Simulation summary

Formula  Space group  Case  Method  Remark  Result  experiment
CaF2-type nickel disilicide  -  (110) facet, 7.6 Å thick  PET-OMat-S (machine-learned potential)  -  surface energy σ 1.12 J m⁻²  -
lautite (AsCuS)  Pnma, No. 62  P_{As} center, with 12.5% phosphorus  r²SCAN  -  density of states within about 0.4 eV of the Fermi energy 0.071 states/eV per atom  -
lonsdaleite (carbon)  -  (0001) facet, 6.2 Å layer with hydrogen surface passivation  r2SCAN+D3(BJ)  -  calculated minimum vertical band gap 3.030 eV  bulk C (Fd-3m): smallest direct gap = 7.3 eV (ultraviolet reflectance with Kramers-Kronig analysis)
rutile SnO2  P42/mnm  Si substituting for Sn, 1 in 8  GGA-PBE  -  length of lattice vector a 4.760 Å; c 3.164 Å; avg. dopant–NN distance (6 neighbors) 1.869 Å; relative change in volume per atom -4.719 %  -
orthorhombic ordered Zr0.5Ti0.5Si  Pmc2_1, No. 26  -  LDA  doubtful: it includes the strain energy of another functional's geometry  E_form -0.91 eV per atom  -
MoSSe  P-6m2  -  LDA  -  calculated largest spacing between adjacent energy levels near the Fermi level 0.562 eV; calculated HOMO-LUMO gap 0.562 eV  MoSSe (P3m1): band gap = 1.96 eV (film, 1 layer, 13 K, scanning tunnelling spectroscopy)
monoclinic HfNbS4  P2/m, No. 10  freestanding sheet, 2-layer  rev-vdW-DF2  -  energy of cleavage 0.45 J m⁻²  -
trigonal Al7MoPt3W  P312, No. 149  Ga_{Pt} center (site 2 of 3), with 16.7% gallium  LDA  -  density of states within about 0.4 eV of the Fermi energy 0.487 states/eV per atom  -
orthorhombic germanium selenide  -  freestanding sheet, 4-layer  rev-vdW-DF2  -  EA 3.92 eV  GeSe (Pnma): electron affinity = 4.27 eV (ionisation energy less the band gap)
hexagonal molybdenum mononitride  P6_3/mmc, No. 194  O_{N} center, with 25% oxygen  rSCAN  -  density of states within about 0.4 eV of the Fermi energy 0.548 states/eV per atom  -
tetragonal CNNbTi  P4/mmm, No. 123  (110) facet, 4.4 Å thick  GGA-PBE  -  electron work function 3.06 eV  -
cubic AgAlLi2  F-43m, No. 216  -  GGA-PBEsol  -  length of lattice vector a 6.225 Å  a = 6.35 Å (diffraction)
In4AlP3Sb2  R3m  (010) surface, 8.6 Å film  HSE06+D3(BJ)  -  calculated minimum vertical band gap 1.697 eV  -
monoclinic B2CoNi  C2/m, No. 12  -  GGA-PBEsol  -  density of states within about 0.4 eV of the Fermi energy 0.446 states/eV per atom  -
trigonal AsIRh  P3m1, No. 156  freestanding sheet, 1L  PBE+D3(BJ)  -  E_form -0.08 eV per atom  -
Bi2InSbTe6  -  neutral Sb-on-Te antisite (next to 1 Bi and 2 In) in a sheet, 20-atom cell, from the pure elements  GGA-PBE  doubtful  ΔEf 1.19 eV  -